cubic perovskite CsCaBr3 [Pm-3m] was studied in GGA-PBEsol, where its Poisson's ratio (Hill average) equals 0.274, its longitudinal speed of sound in a polycrystal equals 3.167 km/s, its transverse speed of sound in a polycrystal equals 1.767 km/s and its elastic Debye temperature equals 177.7 K.
PdAsSe [P213] was studied in GGA-PBEsol, where its Poisson's ratio (Hill average) equals 0.339, its longitudinal speed of sound in a polycrystal equals 4.703 km/s, its transverse speed of sound in a polycrystal equals 2.320 km/s and its elastic Debye temperature equals 291.9 K.
Within GGA-PBEsol, CsAu (cesium auride) [Pm-3m] (ε_biax = -2.4% in the (110) plane) is found to have a Poisson's ratio (Hill average) of 0.291, a longitudinal speed of sound in a polycrystal of 1.937 km/s, a transverse speed of sound in a polycrystal of 1.053 km/s and an elastic Debye temperature of 107.3 K. In experiments on unstrained CsAu (CsCl type, Pm-3m), the Debye temperature is 72 K (4.2 K, from recoil-free fraction relative to metallic Au, at 1 bar, 197Au Mössbauer spectroscopy).
cubic lithium antimonide was studied in GGA-PBEsol, where its Poisson's ratio (Hill average) equals 0.178, its longitudinal speed of sound in a polycrystal equals 4.518 km/s, its transverse speed of sound in a polycrystal equals 2.828 km/s and its elastic Debye temperature equals 360.1 K.
rock-salt CsBr [Fm-3m] was studied in GGA-PBE, where its Poisson's ratio (Hill average) equals 0.287, its longitudinal speed of sound in a polycrystal equals 2.213 km/s, its transverse speed of sound in a polycrystal equals 1.210 km/s and its elastic Debye temperature equals 108.7 K. Measurements on CsBr (CsCl structure, Pm-3m) find a longitudinal speed of sound of 2.464 km/s (polycrystal, derived from elastic constants and density, VRH average) and a transverse speed of sound of 1.393 km/s (polycrystal, derived from elastic constants and density, VRH average). Measurements on CsBr (CsCl type, Pm-3m) find a Debye temperature of 151 K (298 K). Measurements on CsBr (cubic, Pm-3m) find a Poisson's ratio of 0.26 (293 K, polycrystal average from single-crystal data).
Cr (chromium metal) [Im-3m] was studied in GGA-PBEsol, where its Poisson's ratio (Hill average) equals 0.299, its longitudinal speed of sound in a polycrystal equals 7.701 km/s, its transverse speed of sound in a polycrystal equals 4.126 km/s and its elastic Debye temperature equals 614.7 K. When it is measured, the Poisson's ratio is 0.21 (isotropic), the longitudinal speed of sound is 6850 m/s (A2 (bcc), 323 K), the transverse speed of sound is 4.01 km/s and the Debye temperature is 606 K (compiled low-temperature limit).
Within LDA, NaCl-type scandium arsenide (at 15 gigapascals) is found to have a Poisson's ratio (Hill average) of 0.292, a longitudinal speed of sound in a polycrystal of 6.629 km/s, a transverse speed of sound in a polycrystal of 3.595 km/s and an elastic Debye temperature of 463.9 K.
Within GGA-PBEsol, Nowotny–Juza lithium zinc phosphide (at 3 gigapascals) is found to have a Poisson's ratio (Hill average) of 0.211, a longitudinal speed of sound in a polycrystal of 6.460 km/s, a transverse speed of sound in a polycrystal of 3.910 km/s and an elastic Debye temperature of 526.0 K.
InP (indium(III) phosphide) (under uniaxial strain of -2.4% in the [110] direction) was studied in GGA-PBEsol, where its Poisson's ratio (Hill average) equals 0.302, its longitudinal speed of sound in a polycrystal equals 4.839 km/s, its transverse speed of sound in a polycrystal equals 2.579 km/s and its elastic Debye temperature equals 293.1 K. As measured, unstrained InP (F-43m) has a Poisson's ratio of 0.36, a longitudinal speed of sound of 5.13 km/s and a Debye temperature of 420 K. As measured, unstrained InP (zincblende, F-43m) has a transverse speed of sound of 3.1 km/s (300 K).
CdTe (cadmium telluride) (under uniaxial strain of +3% in the [001] direction) was studied in GGA-PBEsol, where its Poisson's ratio (Hill average) equals 0.344, its longitudinal speed of sound in a polycrystal equals 3.205 km/s, its transverse speed of sound in a polycrystal equals 1.562 km/s and its elastic Debye temperature equals 160.4 K. Experiment gives unstrained CdTe (F-43m) a Poisson's ratio of 0.4 and a Debye temperature of 160.8 K (from elastic constants, limit T to 0 K). Experiment gives unstrained CdTe (zincblende, F-43m) a longitudinal speed of sound of 3.35 km/s and a transverse speed of sound of 1.7 km/s (300 K).
L12 LiAl3 was studied in PET-OMAD-S (machine-learned potential), where its Poisson's ratio (Hill average) equals 0.215, its longitudinal speed of sound in a polycrystal equals 7.115 km/s, its transverse speed of sound in a polycrystal equals 4.285 km/s and its elastic Debye temperature equals 560.0 K.
Within GGA-PBEsol, antifluorite lithium sulphide (at 10 gigapascals) is found to have a Poisson's ratio (Hill average) of 0.273, a longitudinal speed of sound in a polycrystal of 8.167 km/s, a transverse speed of sound in a polycrystal of 4.562 km/s and an elastic Debye temperature of 648.0 K.
Ca3GeAs [Pm-3m] was studied in r²SCAN, where its Poisson's ratio (Hill average) equals 0.249, its longitudinal speed of sound in a polycrystal equals 4.844 km/s, its transverse speed of sound in a polycrystal equals 2.801 km/s and its elastic Debye temperature equals 289.4 K.
antifluorite Na2Se [Fm-3m] was studied in GGA-PBEsol, where its Poisson's ratio (Hill average) equals 0.246, its longitudinal speed of sound in a polycrystal equals 4.161 km/s, its transverse speed of sound in a polycrystal equals 2.414 km/s and its elastic Debye temperature equals 269.4 K.
rock-salt strontium telluride was studied in GGA-PBE, where its Poisson's ratio (Hill average) equals 0.240, its longitudinal speed of sound in a polycrystal equals 3.552 km/s, its transverse speed of sound in a polycrystal equals 2.076 km/s and its elastic Debye temperature equals 204.0 K.
Within GGA-PBEsol, rock-salt BaSe [Fm-3m] is found to have a Poisson's ratio (Hill average) of 0.263, a longitudinal speed of sound in a polycrystal of 3.730 km/s, a transverse speed of sound in a polycrystal of 2.117 km/s and an elastic Debye temperature of 213.7 K.
Ag (elemental silver) was studied in GGA-PBE, where its Poisson's ratio (Hill average) equals 0.361, its longitudinal speed of sound in a polycrystal equals 3.573 km/s, its transverse speed of sound in a polycrystal equals 1.665 km/s and its elastic Debye temperature equals 213.7 K. Experiment gives it a Poisson's ratio of 0.37 (fcc), a longitudinal speed of sound of 3.7 km/s (298 K, approximate typical value), a transverse speed of sound of 1.59 km/s (polycrystal, 293 K) and a Debye temperature of 215 K (representative value).
Within GGA-PBEsol, KF (potassium fluoride) [Fm-3m] (at 10 gigapascals) is found to have a Poisson's ratio (Hill average) of 0.368. When KF (NaCl structure, Fm-3m) at ambient pressure is measured, the Poisson's ratio is 0.275 (polycrystal, 298 K, Voigt-Reuss-Hill average of single-crystal constants, from single-crystal elastic constants).
Within GGA-PBEsol, β-silicon carbide (at 15 gigapascals) is found to have a Poisson's ratio (Hill average) of 0.211, a longitudinal speed of sound in a polycrystal of 12.58 km/s, a transverse speed of sound in a polycrystal of 7.616 km/s and an elastic Debye temperature of 1174 K. Experimentally, SiC (3C, F-43m) at ambient pressure has a Debye temperature of 1200 K (quoted as acoustic-phonon Debye temperature, approximate). Experimentally, SiC (cubic, F-43m) at ambient pressure has a longitudinal speed of sound of 11.2 km/s. Experimentally, SiC (phase not stated) at ambient pressure has a transverse speed of sound of 7.6 km/s (macroscopically isotropic). Experimentally, SiC (β, cubic, F-43m) at ambient pressure has a Poisson's ratio of 0.16 (polycrystal, chemical vapor deposited).
Within GGA-PBE, antifluorite disodium oxide (at 7.5 gigapascals) is found to have a Poisson's ratio (Hill average) of 0.287, a longitudinal speed of sound in a polycrystal of 6.917 km/s, a transverse speed of sound in a polycrystal of 3.778 km/s and an elastic Debye temperature of 534.1 K.
KCl (potassium chloride) was studied in LDA, where its Poisson's ratio (Hill average) equals 0.292, its longitudinal speed of sound in a polycrystal equals 4.268 km/s, its transverse speed of sound in a polycrystal equals 2.315 km/s and its elastic Debye temperature equals 253.3 K. As measured, it has a Poisson's ratio of 0.276 (rock salt, single crystal, 297 K, Hill average of single-crystal elastic constants, resonance), a longitudinal speed of sound of 3.88 km/s (sylvite, isotropic polycrystal average), a transverse speed of sound of 2.182 km/s (rock salt, 298 K, Hill average from single-crystal elastic constants, ultrasonic pulse) and a Debye temperature of 231 K (single crystal).
B1 sodium bromide was studied in GGA-PBEsol, where its Poisson's ratio (Hill average) equals 0.264, its longitudinal speed of sound in a polycrystal equals 3.413 km/s, its transverse speed of sound in a polycrystal equals 1.931 km/s and its elastic Debye temperature equals 216.2 K. Experiment gives NaBr (Fm-3m) a Poisson's ratio of 0.264 (NaCl structure, polycrystal, 298 K, Voigt-Reuss-Hill average of single-crystal constants, from single-crystal elastic constants), a longitudinal speed of sound of 3.284 km/s (298 K), a transverse speed of sound of 1.885 km/s (298 K) and a Debye temperature of 224 K (calorimetric, from low-temperature T^3 dependence).
rock-salt lithium chloride was studied in GGA-PBE, where its Poisson's ratio (Hill average) equals 0.214, its longitudinal speed of sound in a polycrystal equals 5.508 km/s, its transverse speed of sound in a polycrystal equals 3.323 km/s and its elastic Debye temperature equals 423.7 K. When it is measured, the Poisson's ratio is 0.248 (rock salt, 295 K, Hill average of measured single-crystal constants, ultrasonic pulse), the longitudinal speed of sound is 5.17 km/s (rock salt, 300 K, Hill average of measured single-crystal constants, ultrasonic pulse), the transverse speed of sound is 3.058 km/s (298 K) and the Debye temperature is 422 K.
perovskite cesium calcium fluoride was studied in GGA-PBE, where its Poisson's ratio (Hill average) equals 0.261, its longitudinal speed of sound in a polycrystal equals 4.538 km/s, its transverse speed of sound in a polycrystal equals 2.580 km/s and its elastic Debye temperature equals 319.0 K.
B1 sodium fluoride (at 6 gigapascals) was studied in LDA, where its Poisson's ratio (Hill average) equals 0.289, its longitudinal speed of sound in a polycrystal equals 6.712 km/s, its transverse speed of sound in a polycrystal equals 3.659 km/s and its elastic Debye temperature equals 551.9 K. Measurements on NaF (NaCl structure, Fm-3m) at ambient pressure find a Debye temperature of 492 K (from elastic constants, near 0 K). Measurements on NaF (cubic, Fm-3m) at ambient pressure find a Poisson's ratio of 0.24 (293 K, polycrystal average from single-crystal data). Measurements on NaF (rock salt, Fm-3m) at ambient pressure find a longitudinal speed of sound of 5.66 km/s (polycrystal) and a transverse speed of sound of 3.34 km/s (polycrystal).
Within GGA-PBEsol, BaH2 (barium hydride) [Fm-3m] is found to have a Poisson's ratio (Hill average) of 0.257, a longitudinal speed of sound in a polycrystal of 3.790 km/s, a transverse speed of sound in a polycrystal of 2.167 km/s and an elastic Debye temperature of 262.4 K.
AlCl3 (aluminum trichloride) [R-3c] was studied in GGA-PBEsol (remark: doubtful), where its Poisson's ratio (Hill average) equals 0.177.
Within GGA-PBEsol, perovskite potassium magnesium trifluoride [Pm-3m] is found to have a Poisson's ratio (Hill average) of 0.235, a longitudinal speed of sound in a polycrystal of 6.619 km/s, a transverse speed of sound in a polycrystal of 3.894 km/s and an elastic Debye temperature of 551.5 K. Experiment gives KMgF3 (Pm-3m) a Poisson's ratio of 0.234 (perovskite, single crystal, 298 K, Hill average of single-crystal constants, ultrasonic pulse), a longitudinal speed of sound of 6.669 km/s (cubic perovskite, 293 K, Hill average of single-crystal elastic constants, ultrasonic pulse), a transverse speed of sound of 3.934 km/s (cubic perovskite, 293 K, Hill average of single-crystal elastic constants, ultrasonic pulse) and a Debye temperature of 557 K (cubic perovskite, 298 K, from elastic constants, from room-temperature elastic constants, Hill average, ultrasonic pulse).
Within GGA-PBEsol, GaAs (gallium(III) arsenide) is found to have a Poisson's ratio (Hill average) of 0.242, a Vickers hardness (empirical estimate) of 6.530 GPa, a longitudinal speed of sound in a polycrystal of 4.902 km/s, a transverse speed of sound in a polycrystal of 2.858 km/s and an elastic Debye temperature of 333.4 K. Measurements on GaAs (F-43m) find a Poisson's ratio of 0.244 (isotropic average of measured elastic constants), a microindentation hardness of 720 kgf/mm², or 7.06 GPa, a longitudinal speed of sound of 5.09 km/s (298 K), a transverse speed of sound of 3.35 km/s (300 K) and a Debye temperature of 355 K (zincblende).
antifluorite magnesium silicide was studied in GGA-PBE, where its Poisson's ratio (Hill average) equals 0.171, its longitudinal speed of sound in a polycrystal equals 7.622 km/s, its transverse speed of sound in a polycrystal equals 4.803 km/s and its elastic Debye temperature equals 566.3 K. When it is measured, the Poisson's ratio is 0.18 and the Debye temperature is 398 K.
rock-salt RbCl [Fm-3m] was studied in GGA-PBEsol, where its Poisson's ratio (Hill average) equals 0.283, its longitudinal speed of sound in a polycrystal equals 3.110 km/s, its transverse speed of sound in a polycrystal equals 1.710 km/s and its elastic Debye temperature equals 173.5 K. Experiment gives it a Poisson's ratio of 0.299 (rock salt, 298 K, Hill average from single-crystal stiffnesses, ultrasonic pulse), a longitudinal speed of sound of 3.074 km/s (rock salt, 298 K, Hill average of single-crystal elastic constants, ultrasonic pulse), a transverse speed of sound of 1.65 km/s (rock salt, 300 K, Hill average of single-crystal elastic constants, resonance) and a Debye temperature of 165 K.
KNa [Pm-3m] was studied in GGA-PBEsol (remark: doubtful), where its Poisson's ratio (Hill average) equals 0.313.